Simulation summary

Task: estimate the PBEsol result for CoNiSi in #216.
Answer: lowest zone-center optical phonon frequency (negative if imaginary) 241.9 cm^-1

As measured, unstrained SnSe (orthorhombic layered Pmcn, Pnma) has a smallest direct gap of 1.05 eV (300 K, polarised white-light reflection/transmission).
Task: estimate the PBE0@PBE result for alpha-SnSe in #62 (uniaxially strained by +2.25% along [010]).
Answer: computed direct band gap 1.776 eV

Measurements on MnTiO3 (R-3) find a volume of 10.89 Å³/atom (diffraction).
Q: What does PBE give for MnTiO3-II?
A: The mean atomic volume is 11 Å3/atom.

Q: What does LDA give for a sheet of ordered Hf0.5Zr0.5Se2 (remark: doubtful: the gap is so narrow that the bands may be inverted)?
A: The CBM effective mass is 0.28 m_e.

Task: estimate the PET-OMat-S (machine-learned potential) result for PbRuP2 in #160 (at p = 6 GPa).
Answer: mean atomic volume 21 Å3/atom

Q: What does PBEsol give for NiZnSn2 in #164 (at p = 7.5 GPa)?
A: The mean atomic volume is 17 Å3/atom.

Task: estimate the r2SCAN result for ordered Ga0.25Al0.75As in #9.
Answer: mean distance between the arsenic site and the 4 closest atoms 2.458 Å

Q: What does RPBE give for PdCuIn in P3m1?
A: The mean atomic volume is 17 Å3/atom.

As measured, YAlO3 (perovskite, Pnma) has a formation enthalpy of -1813.4 kJ/mol (298 K).
Q: What does PBE give for YAlO3 in #167 (remark: doubtful: it includes the strain energy of another functional's geometry)?
A: The E_f is -3.3 eV per atom.

Task: estimate the MACE-MPA-0 (machine-learned potential) result for Nb7NiSi8 in Pm.
Answer: E_f -0.5 eV per atom

Q: What does SevenNet-l3i5 (machine-learned potential) give for InAlO3 in #221?
A: The mean atomic volume is 10 Å3/atom.

Q: What does PBEsol give for TaRuCo2 in #123?
A: The E_f is -0.2 eV per atom.

Q: What does r2SCAN give for Hf2ZrCN in #160 ((0001) biaxial strain, ε = -0.5%)?
A: The strain component in the direction normal to (0001) is 0.236 %.

Q: What does MACE-MPA-0 (machine-learned potential) give for CoNiSn2 in P-3m1 (remark: without LO-TO splitting)?
A: The top zone-centre optical mode is 207 cm^-1.

Task: estimate the LDA result for Al2NP in P3m1 (at 1.5 GPa).
Answer: mean atomic volume 15 Å3/atom

Q: What does PBE give for ScInAlN3 in #44 (uniaxially strained by -1% along [100])?
A: The maximum first-shell bond length around scandium is 2.315 Å and the strain averaged over the two transverse directions is 0.226 %.

Q: What does HSE06@PBE give for a sheet of GaS?
A: The ionisation energy is 6.8 eV.

Q: What does HSE06@PBE give for Zn3SSeTe in #8 (uniaxially strained by -0.8% along [010])?
A: The computed VBM–CBM gap is 1.8 eV.

Task: estimate the PBE result for CrMoO6 in #123.
Answer: crystallographic density D_x 3.939 g cm⁻³, average nearest-neighbor distance ⟨d_NN⟩ 1.830 Å, unit-cell parameter a 5.244 Å, lattice constant c 3.739 Å and mean distance between the chromium site and the 6 closest atoms 1.827 Å

Task: estimate the PBE result for Si3GeSn2 in Imm2 (-1% biaxial strain in the (001) plane).
Answer: mean atomic volume 25 Å3/atom

Q: What does MACE-MPA-0 (machine-learned potential) give for a sheet of FeSe (uniaxial strain of +1% parallel to the shortest primitive vector) (remark: without LO-TO splitting)?
A: The top zone-centre optical mode is 277 cm^-1.

Q: What does PBE+U give for Cr2PtO5 in #63?
A: The unit-cell parameter a is 3.982 Å, the cell length b is 9.703 Å and the lattice constant c is 9.965 Å.

Task: estimate the PBEsol result for BiRuSc2O6 in #146 (at p = 5 GPa).
Answer: magnetic moment per atom 0.1 μB per atom

Measurements on LaAs (Fm-3m) at ambient pressure find a volume of 29.09 Å³/atom (diffraction).
Q: What does r2SCAN give for rock-salt LaAs in Fm-3m (at 2 GPa)?
A: The mean atomic volume is 29 Å3/atom.

Task: estimate the LDA result for ordered In0.5Al0.5As0.5Sb0.5 in #156 ((10-10) biaxial strain, ε = -0.75%) (remark: doubtful: the gap is so narrow that the bands may be crossed or inverted).
Answer: computed direct band gap 0.033 eV

Q: What does PBE give for ordered In0.5Ga0.25Al0.25As in #25 ((100) biaxial strain, ε = +1%)?
A: The mean atomic volume is 27 Å3/atom.

Q: What does LAK give for Pb2Si3C3Sn2 in #160?
A: The DOS near E_F (about ±0.2 eV) is 0.266 states/eV per atom.

Task: estimate the PBE0 result for Sc2BiAlO6 in #187.
Answer: computed VBM–CBM gap 3.5 eV

As measured, BiVO4 (Pbcn) at ambient pressure has a volume of 13.44 Å³/atom (diffraction).
Task: estimate the PBE result for BiVO4 in #115 (at p = 10 GPa).
Answer: mean atomic volume 11 Å3/atom

Task: estimate the PBEsol result for AuCu2 in #164.
Answer: mean atomic volume 14 Å3/atom

Task: estimate the rev-vdW-DF2 result for Sr2BiTaO6 in #25 (remark: doubtful).
Answer: CBM effective mass 2.99 m_e

Q: What does r2SCAN give for Ba2VFeO5 in #9?
A: The largest on-site spin moment is 3.760 Bohr magnetons.